According to PET-OMat-S (machine-learned potential), ordered W0.5Mo0.5N (space group P3m1) has a volume of 11.9 Å³ per atom. According to SevenNet-l3i5+D3(BJ) (machine-learned potential), ordered Ba0.5Sr0.5TiO3 (space group R3m) has a volume of 12.6 Å³ per atom. According to PBE+D3, bismuth antimonide (space group P2_1/m) has a volume of 33.6 Å³ per atom. At the PBEsol level, HfTa3Si4 (space group Pmmm) (at 20 GPa) shows a volume of 14.3 Å³ per atom. According to PW91, Ta3Al5 (space group Pmmm) (ε_biax = +2% in the (001) plane) has a volume of 16.7 Å³ per atom. According to PBEsol, HfNbO4 (space group P-4m2) has a volume of 10.5 Å³ per atom. At the PET-OMat-S (machine-learned potential) level, NbWC2 (space group Pmmm) (at 3 GPa) shows a volume of 12.0 Å³ per atom. According to PBEsol, Cu2CdSnO4 (space group P312) (+3% biaxial strain in the (10-10) plane) has a volume of 14.2 Å³ per atom. According to PBEsol, Ta6NbC7 (space group Immm) (ε_biax = -0.5% in the (001) plane) has a volume of 10.9 Å³ per atom. At the PET-OMat-S (machine-learned potential) level, GeSi2P4 (space group P2_1/m) shows a volume of 22.6 Å³ per atom. At the PBEsol level, WMoSi4 (space group Cmmm) (+3% biaxial strain in the (100) plane) shows a volume of 14.1 Å³ per atom. According to r2SCAN, cubic GeTe (space group Fm-3m) has a volume of 26.5 Å³ per atom. In experiments on it, the volume is 26.81 Å³/atom (diffraction).